At the r2SCAN+rVV10 level, Pt₂Rh (space group Immm, orthorhombic) shows a theoretical band gap of 0.00 eV. At the MEAM (force field) level, wurtzite AlN (space group P6₃mc, hexagonal) (+4.5% shear deformation between [1-100] and [11-20]) shows an energy relative to the unstrained cell of 3.603 meV/atom and a shear stress of 2.333 GPa. At the HSE level, GaIn₃N₄ (space group P-43m, cubic) (remark: without LO-TO splitting) shows a highest zone-center phonon frequency of 624 cm-1. At the r²SCAN level, GaInP₂ (space group P3m1, trigonal) (remark: without LO-TO splitting) shows a highest zone-center phonon frequency of 359 cm-1. Measurements on GaInP2 (alloy, F-43m) find a highest zone-centre phonon of 372 cm⁻¹ (infrared transmission). According to PET-OMat-S (machine-learned potential), Cd₃MgS₂Se₂ (space group R3m, rhombohedral) (remark: without LO-TO splitting) has a highest zone-center phonon frequency of 305 cm-1. At the B1WC level, CaHf₂O₆Pb (space group Imm2, orthorhombic) ((100) biaxial strain, ε = +2%) shows a theoretical band gap of 4.36 eV. At the PET-MAD-S 1.6 (machine-learned potential) level, Ba₂PbS₄Sr (space group P2/m, monoclinic) shows a volume of 30.0 Å³/atom. At the GGA-PBEsol level, Ti4Zr3VGe4 (space group I-42m) shows a density of 6.529 g/cm³, a mean distance to the nearest neighbour of 2.610 Å, a lattice constant a of 5.295 Å, a lattice constant c of 14.63 Å, a mean distance from V to its 8 nearest neighbours of 2.698 Å and a mean distance from Zr to its 8 nearest neighbours of 2.729 Å. According to GGA-PBEsol, FeGe₃Ni₄ (space group P4/mmm, tetragonal) (remark: without LO-TO splitting) has a highest zone-center phonon frequency of 253 cm-1. At the HSE level, GaVO4 (space group C2/m) shows a theoretical smallest direct gap of 3.839 eV. According to GGA-PBEsol, TaGe2 (space group P6222) (remark: without LO-TO splitting) has a highest zone-center phonon frequency of 251 cm-1. According to LDA, AsCuNa₂S₄ (space group I-42m, tetragonal) (remark: doubtful: the cell is unstable against strain in DFT) has an elastic constant C11 of 55.60 GPa, an elastic constant C12 of 48.26 GPa, an elastic constant C13 of 33.90 GPa, an elastic constant C33 of 81.58 GPa and an elastic constant C44 of -11.28 GPa. According to GGA-PBEsol, CaCl2 (space group P42/mnm) (remark: without LO-TO splitting) has a highest zone-center phonon frequency of 249 cm-1. According to GGA-PBEsol, CdHg2ZnTe4 (space group P-4m2) has a lowest optical phonon at the zone centre (negative if imaginary) of 24.07 cm⁻¹. At the HSE level, MgHgS2 (space group Cm) shows a lattice constant a of 13.59 Å, a lattice constant b of 4.113 Å, a lattice constant c of 7.045 Å, a density of 4.954 g/cm³, a mean distance to the nearest neighbour of 2.478 Å and a β of the conventional cell of 100.3 °. At the r²SCAN level, beta-CCuNS (space group P6₃mc, hexagonal) shows a theoretical smallest direct gap of 2.706 eV. In the lab, CCuNS (rhombohedral beta-CCuNS, R3m) shows a smallest direct gap of 3.84 eV (film, UV-vis absorption). According to GGA-PBEsol, AuO₈RbSSe (space group P1, triclinic) has a static dielectric constant of 7.2. According to rVV10, PbSTe (space group P6₃mc, hexagonal) (remark: doubtful) has a density of states within about 0.2 eV of the Fermi level of 0.929 states/eV per atom. According to HSE06+D3, BiBr₂SbTe₂ (space group Pm, monoclinic) has a theoretical smallest direct gap of 1.550 eV. At the HSEsol level, Al₈AsP₇ (space group P3m1, trigonal) shows a theoretical smallest direct gap of 2.784 eV. According to mBEEF, L12 Fe₃Pt has a density of states within about 0.4 eV of the Fermi level of 0.901 states/eV per atom, a spin polarisation near the Fermi level of -71.94 % and a largest spin moment on one atom of 3.021 μB. Experimentally, it has an ordered moment of 2.7 μB (Cu3Au type, for Fe, 4.2 K, atomically ordered). According to PET-OMat-S (machine-learned potential), MgPb₂Se₃ (space group P-3m1, trigonal) ((0001) biaxial strain, ε = +2.4%) has an energy relative to the unstrained cell of 6.634 meV/atom and a mean in-plane stress, positive in tension of 1.600 GPa. At the r²SCAN level, CuIn₄Ni (space group P4/mmm, tetragonal) (at a pressure of 6 GPa) shows a volume of 18.9 Å³/atom. According to GGA-PBEsol, Al₄GaRhSc (space group P4/mmm, tetragonal) has a formation energy of -0.64 eV/atom.